{"formula": "tetragonal TlInSe2", "sg": "I4/mcm", "xc": "AM05", "C33 [GPa]": 73.3, "C44 [GPa]": 11.0, "C66 [GPa]": 10.2, "measured": "C33 83.54 GPa (single crystal, ultrasonic pulse-echo overlap), C44 11.88 GPa (single crystal, ultrasonic pulse-echo overlap), C66 11.24 GPa (single crystal, ultrasonic pulse-echo overlap)"}
{"formula": "K3CdB5O10", "sg": "P21/c, #14", "xc": "PBE0", "remark": "it relaxed far from the starting structure", "unit-cell edge length a [Å]": 7.677, "lattice parameter b [Å]": 19.463, "c [Å]": 8.474, "β [degrees]": 119.20}
{"formula": "rubidium iron molybdenum oxide RbFeMo2O8", "sg": "P-3m1, #164", "xc": "vdW-DF-cx", "formation enthalpy [eV per atom]": -1.9}
{"formula": "perovskite KCuF3", "sg": "I4/mcm, #140", "xc": "optB86b-vdW", "formation enthalpy [eV per atom]": -2.2}
{"formula": "chalcopyrite AgFeSe2", "xc": "B3LYP", "remark": "in its own antiferromagnetic order", "magnetization M [Bohr magnetons per atom]": 0.0}
{"formula": "alpha-VIr", "sg": "Cmmm, #65", "xc": "HSE06+D3", "formation enthalpy [eV per atom]": -0.7}
{"formula": "monoclinic Sm2O3", "case": "on the r2SCAN structure", "xc": "CAM-B3LYP", "remark": "4f levels left out", "calculated bandgap energy [eV]": 8.5, "measured": "Sm2O3 (B-form, C2/m): optical gap 5.04 eV (film, 298 K, UV absorption edge)"}
{"formula": "rock-salt RbF", "sg": "Fm-3m, #225", "xc": "optB88-vdW", "unit-cell edge length a [Å]": 5.635, "measured": "a = 5.652 Å (fcc, 298 K)"}
{"formula": "scheelite-type BaWO4", "sg": "I41/a, #88", "xc": "r2SCAN+D3", "remark": "of the electrons alone, at long wavelengths", "refractive index n": 1.82, "birefringence δ": 0.000208, "measured": "refractive index 1.84"}
{"formula": "V2CAs", "sg": "P63/mmc", "xc": "DFT (r2SCAN)", "mean atomic volume [Å3/atom]": 12}
{"formula": "rock-salt VN", "xc": "BLYP", "longitudinal sound velocity [km s⁻¹]": 8.61, "shear wave velocity [km s⁻¹]": 4.79, "Debye temperature θD [K]": 759, "measured": "Debye temperature 420 K (B1, calorimetric, computed per mole of metal atoms, not per mole of all atoms, low-temperature specific heat)"}
{"formula": "Cs2AgInCl6 double perovskite", "sg": "Fm-3m", "case": "on the r2SCAN+rVV10 structure", "xc": "CAM-B3LYP", "calculated bandgap energy [eV]": 5.1}